Computed values

* Bi2S3 (bismuth sulphide) (R-3c), (0001) facet, 12.4 Å thin film: SevenNet-l3i5 (machine-learned potential) surface energy 0.27 J/m2
* AgAl2Pd6 (Fmmm): MACE-MPA-0 (machine-learned potential) V/N 15.3 Å3/atom
* Pd3Pt4 (Immm), neutral Pd vacancy (next to 2 Pd and 10 Pt), 35-atom supercell, Pd-rich conditions: DFT-r2SCAN defect formation energy 0.99 eV
* Ge4Hf2Ti3 (010) surface (P21/c), 6.8 Å thin film: r2SCAN+SOC (remark: doubtful: it includes the strain energy of another functional's geometry) surface energy 2.19 J/m2
* Ca2RhGeSn (C2/m), (010) surface, 8.8 Å film: PET-MAD-S 1.6 (machine-learned potential) surface energy 1.03 J/m2
* Mg2Ga2S5 (P-3m1), sheet, 2 layers: r2SCAN+rVV10 hole eff. mass (directional harmonic avg.) 0.602 m₀
* BaNiO8Se2 (R-3), neutral O vacancy (3-fold site), cell size N_atoms = 36: DFT-HSE06 average nearest-neighbor outward relaxation at the defect site -0.212 angstrom, largest host-atom relaxation distance 0.540 angstrom
* Bi2Mg2Sr (P-1), Sr-site Ca, 1-in-5 replacement: TM (remark: doubtful: it includes the strain energy of another functional's geometry) ΔE_sub 0.44 eV
* Co5MoPt6 (Immm): EAM (force field) lowest ω_opt(Γ) (< 0 if imaginary) 63.97 cm⁻¹
* Cr2S4Zr (001) surface (C2/m), 5.4 Å thin film: DFT (LDA) density of states within about 0.2 eV of the Fermi energy 0.656 states/eV per atom, spin polarization near EF 20.62 %, maximum local spin moment 1.639 μB
* K2OsBr6 (dipotassium hexabromoosmate) (C2/m): DFT-PBEsol V/N 29.5 Å3/atom [experiment: K2OsBr6 (Fm-3m): volume 30.35 Å³/atom (diffraction)]
* SeTeZr (P21/m), two-dimensional (2D) nanosheet, 2 ML: optB88-vdW electron work function 5.13 eV
* SnY6Zn5 (C2/m): WC density of states within about 0.4 eV of the Fermi energy 0.769 states/eV per atom
* Mo3Ta2 (0001) surface (R-3m), 9.3 Å thin film: DFT-PBEsol electron work function 3.94 eV
* C15 TaV2 (Fd-3m), vanadium-site Mg, 1-in-16 replacement: AM05 density of states within about 0.4 eV of the Fermi energy 1.141 states/eV per atom
* ordered Mg0.25Cd0.25Hg0.5Te (11-20) surface (R3m), 6.9 Å thin film: DFT-HSE06 surface energy 0.23 J/m2
* ScZn2 (P6/mmm): DFT (LDA) density of states within about 0.4 eV of the Fermi energy 0.681 states/eV per atom
* AgCrO3F (C2/m), N substituting for O (1-fold site), 1 in 12: r2SCAN+D3(BJ) total spin moment per cell 1 μB, maximum local spin moment 0.359 μB
* Ge6MgRh4 (I-42m), neutral N in an interstitial position, 33-site supercell, all Δμ = 0 relative to the elemental phases: rVV10 (remark: doubtful: it includes the strain energy of another functional's geometry) defect formation energy 1.77 eV
* AgPS4Zn (I-4), P-site As, 1-in-5 replacement: DFT-HSE06 calculated largest spacing between adjacent energy levels near the Fermi level 2.928 eV, calculated energy of the lowest unoccupied state relative to the highest occupied state 2.928 eV [experiment: undoped AgPS4Zn (phase not stated): band gap 2.76 eV]
* TiV2 (P63/mmc): SOGGA (remark: doubtful: it includes the strain energy of another functional's geometry) formation enthalpy 0.07 eV per atom
* BaGeIr (P4/nmm), Ge-site Si, 1-in-16 replacement: DFT-HSE06 density of states within about 0.4 eV of the Fermi energy 0.473 states/eV per atom
* ordered In0.25Ga0.25Al0.5N (Amm2), neutral In vacancy, 32-site supercell, all Δμ = 0 relative to the elemental phases: DFT-r2SCAN defect formation energy 5.69 eV
* GeNb2Si5Ta (P1): DFT-r2SCAN formation enthalpy -0.46 eV per atom